{"formula": "rhombohedral SnPdAu2", "sg": "R3m", "xc": "PBEsol", "heat of formation [eV/atom]": -0.10}
{"formula": "rhombohedral In7NAs6", "sg": "R3m", "xc": "SevenNet-l3i5 (machine-learned potential)", "lowest optical-branch frequency at the BZ center (negative for an imaginary mode) [1/cm]": 22.78}
{"formula": "tetragonal CoLuPO", "sg": "P4/nmm", "case": "+0.75% biaxial strain parallel to (001)", "xc": "PBEsol", "total magnetic moment per atom [Bohr magnetons per atom]": 0.11}
{"formula": "TeSe3O12", "sg": "P2", "case": "+1.5% shear strain between [001] and [010]", "xc": "PBEsol", "remark": "doubtful", "static dielectric constant ε0": 14.1}
{"formula": "orthorhombic TiBaO3", "sg": "Amm2", "case": "+3% shear deformation between [010] and [001]", "xc": "RS-DDH", "theoretical Eg^dir [eV]": 4.323, "lab value": "unstrained TiBaO3 (P4mm): smallest direct gap 3.05 eV (298 K, optical absorption)"}
{"formula": "1T-NbSe2", "sg": "P-3m1", "case": "+3.6% shear deformation between [11-20] and [0001]", "xc": "BEEF-vdW", "lowest optical-branch frequency at the BZ center (negative for an imaginary mode) [1/cm]": 140.7}
{"formula": "tetragonal SnGaV4", "sg": "P4/mmm", "xc": "SevenNet-l3i5 (machine-learned potential)", "second-order elastic constant C44 [GPa]": 58.33, "Poisson's ratio (Voigt–Reuss–Hill average)": 0.363, "longitudinal wave speed cL in a polycrystal [km/s]": 5.700, "transverse acoustic velocity vT in polycrystalline form [km/s]": 2.645, "ΘD (elastic) [K]": 358.9}
{"formula": "orthorhombic YHSe2", "sg": "Pmn21", "xc": "HSE06+D3", "a [angstrom]": 4.155, "unit-cell parameter b [angstrom]": 8.489, "lattice parameter c [angstrom]": 5.617, "ρ [g/cc]": 4.155, "mean NN distance [angstrom]": 2.141, "average distance from Se to the nearest atom [angstrom]": 2.141}
{"formula": "rhombohedral Rb2CsAsF6", "sg": "R3", "xc": "PBEsol", "ΘD (elastic) [K]": 179.4}
{"formula": "YWN3", "sg": "R3c", "case": "at 2.5 GPa", "xc": "r2SCAN", "remark": "without LO-TO splitting", "highest-frequency Γ mode without LO–TO splitting [1/cm]": 997}
{"formula": "orthorhombic ordered Zr0.5Ti0.5GeO4", "sg": "C222", "xc": "rigid-ion Morse (force field)", "V/N [Å^3/atom]": 11.5}
{"formula": "C40 TaGe2", "xc": "optB88-vdW", "heat of formation [eV/atom]": -0.07}
{"formula": "monoclinic VScO4", "sg": "C2/m", "xc": "HSE06", "theoretical band gap [eV]": 3.82, "lab value": "VScO4 (I41/amd): optical gap 3.49 eV (77 K, lowest band of the luminescence excitation spectrum)"}
{"formula": "hexagonal AgKTe", "sg": "P-62m", "xc": "SevenNet-l3i5 (machine-learned potential)", "heat of formation [eV/atom]": -0.59}
{"formula": "orthorhombic AgC2N3", "sg": "Pnma", "xc": "r2SCAN", "remark": "without LO-TO splitting", "highest-frequency Γ mode without LO–TO splitting [1/cm]": 2353}
{"formula": "trigonal Ir3Mg2Sb", "sg": "P-3m1", "xc": "PBEsol", "heat of formation [eV/atom]": -0.27}
{"formula": "Ti2NbPd", "sg": "Cmmm", "xc": "r2SCAN+rVV10", "electronic DOS in a window of about ±0.4 eV centered on the Fermi energy [states/eV per atom]": 0.931}
{"formula": "2H-WSe2", "case": "+2.25% shear deformation between [1-100] and [11-20]", "xc": "r2SCAN+D3(BJ)", "remark": "without LO-TO splitting", "highest-frequency Γ mode without LO–TO splitting [1/cm]": 311, "lab value": "unstrained WSe2 (P63/mmc): highest zone-centre phonon 310 cm⁻¹ (resonant Raman scattering)"}
{"formula": "orthorhombic NiMgO2", "sg": "Pmmm", "case": "-1.5% strain applied along the [001] axis", "xc": "PBEsol", "total magnetic moment per atom [Bohr magnetons per atom]": 0.00}
{"formula": "tetragonal ordered In0.25Ga0.25Al0.5Sb", "sg": "P-4m2", "xc": "LDA", "conduction-band effective mass [m_0]": 0.03}
{"formula": "tetragonal CuCo2MnN", "sg": "P4/mmm", "xc": "r2SCAN+rVV10", "electronic DOS in a window of about ±0.2 eV centered on the Fermi energy [states/eV per atom]": 0.564, "spin polarisation in the vicinity of the Fermi level [%]": -55.42, "maximum local spin moment [Bohr magnetons]": 3.214}
{"formula": "Al4GaN3O3", "sg": "Pmm2", "xc": "r2SCAN", "heat of formation [eV/atom]": -2.11}
{"formula": "monoclinic Ga2CoFe", "sg": "C2/m", "xc": "SOGGA11", "total magnetic moment per atom [Bohr magnetons per atom]": 0.08}
{"formula": "trigonal AlSc2Y3N6", "sg": "P3m1", "xc": "r2SCAN", "remark": "without LO-TO splitting", "highest-frequency Γ mode without LO–TO splitting [1/cm]": 653}